Calculated properties

| Formula | Symmetry | Case | Functional | Remark | Result | measured |
|---|---|---|---|---|---|---|
| CaTiPt2Sn | I-4m2 | - | HISS | without LO-TO splitting | highest Γ-point phonon frequency 245 cm^-1 | - |
| CaNa$_2$SbH | P4/mmm | - | HSE | - | calculated direct gap E$_g$,dir 2.165 eV | - |
| Rb$_2$TeCl$_2$Br$_4$ | I4/m | - | GGA-PBEsol | - | lowest zone-centre optic mode frequency (negative when imaginary) -26.47 cm^-1 | - |
| GaSn$_2$O | R3m | - | r2SCAN+D3(BJ)-ATM | - | density of states within about 0.2 eV of the Fermi energy 0.347 states/eV per atom; mean Fermi velocity ⟨v$_F$⟩ 8.984 10⁵ m/s | - |
| AlPdCaSi$_2$ | I$\bar{4}$m2 | under biaxial strain of +2.4% in the (100) plane | GGA-PBEsol | - | lowest zone-centre optic mode frequency (negative when imaginary) 84.16 cm^-1 | - |
| chalcopyrite magnesium germanium diphosphide | - | external pressure of 1.5 GPa | PBEsol+D3(BJ) | - | calculated bandgap 1.21 eV | MgGeP2 (sphalerite, F-43m) at ambient pressure: band gap = 2.0 eV |
| ZnTi$_4$C$_2$Sb | P$\bar{6}$m2 | - | vdW-DF-cx | - | density of states within about 0.2 eV of the Fermi energy 0.534 states/eV per atom | - |
| BiLiTe$_2$ | R$\bar{3}$m | - | LDA | - | elastic constant C$_{13}$ 24.90 GPa; elastic constant C$_{33}$ 53.96 GPa; elastic constant C$_{44}$ 24.91 GPa; isotropic Poisson ratio (VRH) 0.252; longitudinal wave velocity of the polycrystalline aggregate 3.101 km/s; v$_t$ (polycrystal) 1.786 km/s | - |
| Ge | P43212 | - | GFN1-xTB (tight binding) | - | mean atomic volume 22.4 Å3/atom | volume = 20.45 Å³/atom (diffraction) |
| Sc$_4$AsSb$_2$Bi | P2/m | - | OFR2 | doubtful: it includes the strain energy of another functional's geometry | formation energy -1.07 eV atom⁻¹ | - |
| CNH6F | R3m | - | vdW-DF3-opt1 | - | lowest zone-centre optic mode frequency (negative when imaginary) 121.1 cm^-1 | - |
| Mn$_7$Pd | Fm$\bar{3}$m | - | GGA-PBEsol | - | a-axis length 7.057 Å; ρ 9.279 g/cm³; nearest-neighbor distance averaged over all atoms 2.495 Å; minimum distance from Pd to its nearest neighbors 2.495 Å; longest Pd–neighbour distance in the first coordination sphere 2.495 Å | - |
| MoW$_2$TaP$_4$ | C2 | - | GGA-PBEsol | - | Debye temperature (elastic) 485.9 K | - |
| Ga$_3$RhLa | I4mm | at the lattice parameters of LaRhSi$_3$ | GGA-PBEsol | - | lowest zone-centre optic mode frequency (negative when imaginary) 57.79 cm^-1 | - |
| PbKCsF$_6$ | P3m1 | - | vdW-DF3-opt2 | - | maximum zone-centre phonon frequency ω$_{max}$ of the modelled cell 477.2 cm^-1 | - |
| Ga4SnSb2Se | I-42m | - | TASK | - | m$_e$* 0.04 m_0 | - |
| SnGe$_2$SiO$_8$ | Immm | - | r²SCAN | - | reciprocal of the direction-averaged inverse hole effective mass 1.358 m_0 | - |
| KMg4PAs2 | P4/mmm | - | r²SCAN | - | ρ 2.667 g/cm³; nearest-neighbor distance averaged over all atoms 2.753 Å; a-axis length 4.390 Å; c-axis lattice parameter 10.25 Å; mean distance between the potassium site and the 20 closest atoms 4.034 Å | - |
| AuScSr$_2$O$_6$ | Fm$\bar{3}$m | - | HSE | - | K$_0$ 161 GPa | - |
| Al$_3$Ni$_2$La | P6/mmm | - | HSE | - | lowest zone-centre optic mode frequency (negative when imaginary) 120.5 cm^-1 | - |
| CmNi$_2$ | Fd$\bar{3}$m | - | TM | - | density of states within about 0.2 eV of the Fermi energy 0.460 states/eV per atom; maximum local spin moment 6.622 Bohr magnetons | - |
| Cs2AgCl7 | I4/mmm | +2.4% uniaxial strain along [001], other dimensions held | r²SCAN | - | lowest zone-centre optic mode frequency (negative when imaginary) 35.39 cm^-1 | - |
| MoZr$_2$ | P$\bar{3}$m1 | - | BEEF-vdW | - | mean atomic volume 20.1 Å3/atom | - |
| In4AlSb3As2 | Imm2 | - | HSE | - | formation energy -0.28 eV atom⁻¹ | - |